Formula; Symmetry; Functional; Result; expt.
cubic Na2TiCl6; Fm-3m, no. 225; r2SCAN+rVV10; formation energy -1.93 eV/atom; -
tetragonal Zn2SnS4; I-42m, no. 121; DD-RSH-CAM with spin-orbit coupling; theoretical excess of the least direct gap over the band gap by DD-RSH-CAM 0.00 eV; -
tetragonal Ag2ZnI4; I-42m, no. 121; r2SCAN; "density 5.05 g/cm³; energy above competing phases 1 meV/atom; cohesive energy 2.23 eV/atom"; -
chalcopyrite AgAlSe2; -; r2SCAN; volume 24.6 Å³/atom; volume = 23.83 Å³/atom (diffraction)